{"formula": "In₂Cu₂Co", "sg": "No. 156", "case": "at p = 16 GPa", "xc": "PET-OMat-S (machine-learned potential)", "remark": "without LO-TO splitting", "highest optical phonon frequency at Γ [cm-1]": 270}
{"formula": "titanium trisulphide", "sg": "No. 63", "case": "biaxially strained by +0.75% in the (010) plane", "xc": "PET-MAD-S 1.6+D3(BJ) (machine-learned potential)", "remark": "without LO-TO splitting", "highest optical phonon frequency at Γ [cm-1]": 574, "lab value": "unstrained TiS3 (P21/m): highest zone-centre phonon 562 cm⁻¹ (298 K, Ag mode, Raman)"}
{"formula": "Ta₈Si₃Ge", "sg": "No. 89", "xc": "DFT-HSE06", "remark": "without LO-TO splitting", "highest optical phonon frequency at Γ [cm-1]": 437}
{"formula": "Cu₂RuW", "sg": "No. 119", "xc": "DFT-HSE06", "remark": "without LO-TO splitting", "highest optical phonon frequency at Γ [cm-1]": 246}
{"formula": "Co₄NbSc", "sg": "No. 216", "xc": "DFT-PBEsol", "remark": "without LO-TO splitting", "highest optical phonon frequency at Γ [cm-1]": 352}
{"formula": "CuPt", "sg": "No. 221", "xc": "DFT (LDA)", "remark": "without LO-TO splitting", "highest optical phonon frequency at Γ [cm-1]": 226}
{"formula": "L10 VIr", "sg": "P4/mmm", "case": "+5.4% shear strain between [110] and [001]", "xc": "DFT-HSE06", "remark": "without LO-TO splitting", "highest optical phonon frequency at Γ [cm-1]": 268}
{"formula": "ZnAg₂SiO₄", "sg": "No. 7", "case": "uniaxial strain ∥ [001]: -1%", "xc": "DFT-PBEsol", "remark": "without LO-TO splitting", "highest optical phonon frequency at Γ [cm-1]": 900}
{"formula": "Ba2HfZrP4", "sg": "P2/m", "xc": "DFT-r2SCAN", "remark": "without LO-TO splitting", "highest optical phonon frequency at Γ [cm-1]": 317}
{"formula": "hexagonal gadolinium sesquioxide", "xc": "PET-OMat-S (machine-learned potential)", "remark": "without LO-TO splitting", "highest optical phonon frequency at Γ [cm-1]": 459, "lab value": "Gd2O3 (Ia-3): highest zone-centre phonon 569 cm⁻¹ (powder, Raman)"}
{"formula": "Al₃GaN₃P", "sg": "No. 8", "xc": "DFT-r2SCAN", "remark": "without LO-TO splitting", "highest optical phonon frequency at Γ [cm-1]": 662}
{"formula": "BeBaSbH", "sg": "No. 156", "xc": "PET-OMAD-S (machine-learned potential)", "remark": "without LO-TO splitting", "highest optical phonon frequency at Γ [cm-1]": 1465}
{"formula": "TiSnSiGeO₇", "sg": "No. 1", "case": "lattice parameters set to SnHfSiGeO₇ values", "xc": "DFT-PBEsol", "remark": "without LO-TO splitting", "highest optical phonon frequency at Γ [cm-1]": 861}
{"formula": "AlInN₂", "sg": "No. 160", "case": "biaxially strained by -0.8% in the (101̄0) plane", "xc": "DFT-PBEsol", "remark": "without LO-TO splitting", "highest optical phonon frequency at Γ [cm-1]": 730}
{"formula": "TaCo5", "sg": "Cmmm", "case": "on the lattice of TaRh5", "xc": "DFT-r2SCAN", "remark": "without LO-TO splitting", "highest optical phonon frequency at Γ [cm-1]": 175}
{"formula": "Y2PdAg", "sg": "P4/mmm", "xc": "optB88-vdW", "remark": "without LO-TO splitting", "highest optical phonon frequency at Γ [cm-1]": 167}
{"formula": "NbTe₂Br₂", "sg": "No. 2", "case": "+4.5% biaxial strain parallel to (001), zero out-of-plane strain", "xc": "r2SCAN+D3(BJ)", "remark": "without LO-TO splitting", "highest optical phonon frequency at Γ [cm-1]": 259}
{"formula": "In₃NiPd", "sg": "No. 156", "xc": "DFT-PBEsol", "remark": "without LO-TO splitting", "highest optical phonon frequency at Γ [cm-1]": 202}
{"formula": "TiWSiN", "sg": "No. 25", "xc": "PET-MAD-S 1.6 (machine-learned potential)", "remark": "without LO-TO splitting", "highest optical phonon frequency at Γ [cm-1]": 582}
{"formula": "Li₂KAs", "sg": "No. 166", "xc": "DFT-PBEsol", "remark": "without LO-TO splitting", "highest optical phonon frequency at Γ [cm-1]": 434}
{"formula": "AlWO₄", "sg": "No. 65", "case": "uniaxial strain ∥ [001]: -3%", "xc": "DFT-PBEsol", "remark": "without LO-TO splitting", "highest optical phonon frequency at Γ [cm-1]": 876}
{"formula": "NbCo2Pt", "sg": "Fm-3m", "xc": "optB88-vdW", "remark": "without LO-TO splitting", "highest optical phonon frequency at Γ [cm-1]": 167}
{"formula": "ZnBaOSe", "sg": "No. 156", "case": "lattice parameters set to BaZnOTe values", "xc": "DFT (LDA)", "remark": "without LO-TO splitting", "highest optical phonon frequency at Γ [cm-1]": 509}
{"formula": "V", "sg": "Fddd", "xc": "DFT-PBEsol", "remark": "without LO-TO splitting", "highest optical phonon frequency at Γ [cm-1]": 298}